According to r²SCAN, Mo2CuAl9 (P312) has a lattice constant a of 4.863 Å and a lattice constant c of 8.714 Å.

At the HSE level, a neutral O vacancy (2-fold site) in Al₃PO₇ (R3m) (33-atom cell) shows a calculated widest gap near the Fermi level of 6.229 eV and a calculated gap between filled and empty levels of 6.229 eV.

According to GGA-PBEsol, the AlFe₃Ge(101̄1) surface (R3̄m) (8.4 Å film) has a density of states within about 0.2 eV of the Fermi level of 0.769 states/eV per atom, a spin polarisation near the Fermi level of -25.06 % and a largest spin moment on one atom of 2.066 μB.

According to SevenNet-l3i5 (machine-learned potential), rock-salt ZnO has a volume of 10.2 Å³/atom. Measurements on ZnO (P63mc) find a volume of 11.90 Å³/atom (293 K, diffraction).

According to GGA-PBEsol, the A-type Y₂O₃(101̄1) surface (P3̄m1) (16.6 Å film) has an electron affinity of 1.29 eV. In experiments on Y2O3 (Ia-3), the electron affinity is 1.84 eV.

According to r²SCAN, the Ga₂Pd₂ScY(112̄0) surface (P3̄m1) (6.6 Å film) has a mean distance to the nearest neighbour of 2.657 Å, a distance between the film's outermost nuclei of 4.575 Å and a shortest distance between two atoms of 2.525 Å.

According to r²SCAN, InN (P4₂/mnm) has a density of 6.540 g/cm³, a mean distance to the nearest neighbour of 2.135 Å, a lattice constant a of 6.069 Å, a lattice constant c of 3.552 Å and a mean distance from In to its 4 nearest neighbours of 2.166 Å. In experiments on InN (hexagonal, P63mc), the density is 6.88 g/cm³ (298 K).

According to r²SCAN, Co₃Mn (P6̄m2) (remark: doubtful; without LO-TO splitting) has a highest zone-center phonon of 292 cm-1.

According to r²SCAN, SnPbLi₂S₂Se₂ (C2) has a lattice constant a of 10.65 Å, a lattice constant b of 6.856 Å and a lattice constant c of 6.801 Å.

At the LDA level, a neutral Y vacancy in YIn3N4 (Pm-3m) (32-atom cell, from the pure elements) (remark: doubtful: it includes the strain energy of another functional's geometry) shows a formation energy of 10.15 eV.

According to HSE06+D3(BJ), Pb on the Ga site in beta-GaS (6.25% Pb) (remark: doubtful: the cell isn't fully relaxed) has a calculated widest gap near the Fermi level of 1.132 eV and a calculated gap between filled and empty levels of 0.000 eV. When undoped GaS (P63/mmc) is measured, the band gap is 2.5 eV.

At the GGA-PBEsol level, ZrHf₃O₂ (C2/m) shows a volume of 15.1 Å³/atom.

At the MACE-MPA-0 (machine-learned potential) level, a neutral N vacancy (next to 1 Ta and 5 W) in MoW₃Ta₂N₆ (Cm) (36-atom cell, from the pure elements) shows a formation energy of 1.67 eV.

At the SOGGA11 level, Ni substituting for Co in K2AuCoO4 (Pm) (1 in 4) shows a net spin moment of the cell of 7 μB and a largest spin moment on one atom of 1.538 μB.

At the GGA-PBEsol level, a neutral S vacancy in a sheet of PtS₂ (36-atom cell, S-rich) shows a formation energy of 1.99 eV.

At the TASK level, In on the Sn site in SnCa₂O₄ (Imma) (1 in 4) (remark: doubtful: the moment doesn't fit the electron count, so bands are partly filled on this k-mesh) shows a calculated widest gap near the Fermi level of 4.148 eV and a calculated gap between filled and empty levels of 0.000 eV. In the lab, undoped SnCa2O4 (Pbam) shows a band gap of 5.05 eV.

At the r²SCAN+D3(BJ) level, the NbAlO₄(110) surface (I4₁md) (9.1 Å film) shows an electron affinity of 5.03 eV.

At the rev-vdW-DF2 level, a neutral Ag-on-Cu antisite in Pd3AgCu2 (P4/mmm) (24-atom cell, from the pure elements) (remark: doubtful: it includes the strain energy of another functional's geometry) shows a formation energy of 0.67 eV.

At the LDA level, LaYBC2 (I4mm) shows a calculated band gap of 0.00 eV.

At the r²SCAN level, the ZnPd₂Fe(110) surface (P4/mmm) (7.8 Å film) shows a work function of 4.62 eV.

At the GGA-PBEsol level, the (10-10) surface of V2Fe3Si (P63/mmc) (8.0 Å film) (remark: doubtful) shows a work function of 4.59 eV.

According to HSE, Sc5AlN6 (Cmmm) has a calculated smallest direct gap of 1.237 eV.

At the LDA level, the Ga₄Co₃(0001) surface (R3̄m) (6.4 Å film) shows a density of states within about 0.2 eV of the Fermi level of 0.624 states/eV per atom.

At the GGA-PBEsol level, AlCuPtTi (F4̄3m) shows a bulk modulus of 180 GPa.

According to r²SCAN, the AlGaBa(112̄0) surface (P6̄m2) (8.9 Å film) has a work function of 3.03 eV.

According to r²SCAN+SOC, a neutral I vacancy in Mo₃Se₃I (R3̄) (28-atom cell) has a density of states within about 0.4 eV of the Fermi level of 0.465 states/eV per atom.

According to r²SCAN+D3(BJ), Si on the N site (site 1 of 4) in Al₃InN₄ (P2₁) (1 in 16) (remark: doubtful: it includes the strain energy of another functional's geometry) has a substitution energy of 7.21 eV.

At the r²SCAN+rVV10 level, Co on the Ag site in chalcopyrite InAgTe₂ (1 in 8) shows a largest spin moment on one atom of 1.984 μB.

At the HSE level, InZn₂La₄ (R3̄m) shows a density of states within about 0.4 eV of the Fermi level of 0.841 states/eV per atom.

According to HSE, the Zn₄IrSc₅(110) surface (P4/mmm) (9.3 Å film) has a density of states within about 0.2 eV of the Fermi level of 0.659 states/eV per atom.

At the r²SCAN level, the (11-20) surface of ScAgGe (P-6m2) (8.6 Å film) shows a surface energy of 1.32 J/m2.

According to PBEsol+DMFT, CaZrFe4Si4 (P4/mmm) has a largest lasting moment of a d shell in the paramagnet of 0.394 μB and a largest instantaneous moment of a d shell of 1.705 μB.